Calculated properties

cubic perovskite SnCaO<sub>3</sub> by GGA-PBE => ν (Hill average) 0.265, polycrystalline longitudinal sound velocity 7.139 km/s, transverse wave speed c<sub>T</sub> in a polycrystalline solid 4.034 km/s, θ<sub>D</sub> from the mean sound velocity 562.2 K; vs observed: SnCaO3 (orthorhombic, Pnma): longitudinal speed of sound = 6.97 km/s (polycrystal), transverse speed of sound = 4.02 km/s (polycrystal)
RuAlO<sub>3</sub> [Pm-3m, cubic] by revPBE (remark: not the ground state) => ν (Hill average) 0.287, polycrystalline longitudinal sound velocity 7.090 km/s, transverse wave speed c<sub>T</sub> in a polycrystalline solid 3.874 km/s, θ<sub>D</sub> from the mean sound velocity 589.4 K
zinc blende GaSb, cell parameters taken from AlSb by r2SCAN meta-GGA => ν (Hill average) 0.215, polycrystalline longitudinal sound velocity 4.156 km/s, transverse wave speed c<sub>T</sub> in a polycrystalline solid 2.504 km/s, θ<sub>D</sub> from the mean sound velocity 266.9 K; vs observed: GaSb (F-43m): Debye temperature = 269 K (from the low-temperature elastic constants, on a single crystal); unstrained GaSb (F-43m): longitudinal speed of sound = 4.3 km/s, transverse speed of sound = 2.52 km/s; unstrained GaSb (zincblende, F-43m): Poisson's ratio = 0.31
B1 PbS, initial symmetry R3m by MACE-MPA-0 (machine-learned potential) => ν (Hill average) 0.284, polycrystalline longitudinal sound velocity 3.387 km/s, transverse wave speed c<sub>T</sub> in a polycrystalline solid 1.861 km/s, θ<sub>D</sub> from the mean sound velocity 205.2 K; vs observed: Poisson's ratio = 0.276 (isotropic average of measured elastic constants), longitudinal speed of sound = 3460 m/s (NaCl type), transverse speed of sound = 2.049 km/s (295 K, Voigt-Reuss-Hill average of measured elastic constants), Debye temperature = 227 K (200 K, calorimetric)